DFT results

At the r2SCAN+U level, NiMnF6 (R-3) shows a formation enthalpy of -2.46 eV per atom.
According to r2SCAN, TcRuBiO6 (P-31c) has a formation enthalpy of -1.36 eV per atom.
At the PBE level, CrTlCl3 (Cmcm) shows a formation enthalpy of -1.01 eV per atom.
At the PBE level, Os2Ta7B4 (Immm) shows a formation enthalpy of -0.58 eV per atom.
According to r2SCAN, Be3Cu2Zr (P6/mmm) has a formation enthalpy of -0.25 eV per atom.
At the r2SCAN level, Rb2SnB2O6 (R-3m) shows a formation enthalpy of -2.27 eV per atom.
At the HSEsol level, PbNaRbTe2 (I-4m2) shows a formation enthalpy of -0.75 eV per atom.
At the r2SCAN level, PbLi2Rb2O4 (C2/m) shows a formation enthalpy of -1.57 eV per atom.
According to r2SCAN, Ta2NaBS2 (R3m) has a formation enthalpy of -1.15 eV per atom.
According to PBEsol, Pd2SrSi2 (I4/mmm) has a formation enthalpy of -0.80 eV per atom.
According to r2SCAN, HfCuGe (Pnma) has a formation enthalpy of -0.53 eV per atom.
At the r2SCAN level, PtK2P2 (Cmcm) shows a formation enthalpy of -0.43 eV per atom.
According to r2SCAN, TcCoO3 (P1) has a formation enthalpy of -1.44 eV per atom.
According to r2SCAN, Ru11Lu3B4 (P6/mmm) has a formation enthalpy of -0.28 eV per atom.
According to r2SCAN+D4, BiTeBr (P21/m) has a formation enthalpy of -0.53 eV per atom. As measured, BiTeBr (P3m1) has a formation enthalpy of -127.2 kJ/mol, or -0.4394 eV/atom (298 K, from decomposition vapour pressure data).
According to r2SCAN, Cs3RbO2 (R-3m) has a formation enthalpy of -1.09 eV per atom.
At the r2SCAN level, CsHSe (P4/nmm) shows a formation enthalpy of -0.85 eV per atom. Experimentally, CsHSe (Pm-3m) has a formation enthalpy of -36.7 kcal/mol, or -0.53 eV/atom (298 K).
At the r2SCAN+U level, VICl2 (P-1) shows a formation enthalpy of -1.18 eV per atom.
According to r2SCAN, ZrEuN2 (Fd-3m) has a formation enthalpy of -1.71 eV per atom.
According to r2SCAN, IrMnCa2O6 (P21/c) has a formation enthalpy of -2.23 eV per atom.
At the r2SCAN level, Co2CsAs2 (I4/mmm) shows a formation enthalpy of -0.37 eV per atom.
According to r2SCAN+rVV10, SrSb2O4 (C2) has a formation enthalpy of -1.92 eV per atom.
According to r2SCAN+D3, BaZn2Sb2 (Pnma) has a formation enthalpy of -0.66 eV per atom.
At the r2SCAN+rVV10 level, Cs2KAg3P2 (R-3m) shows a formation enthalpy of -0.35 eV per atom.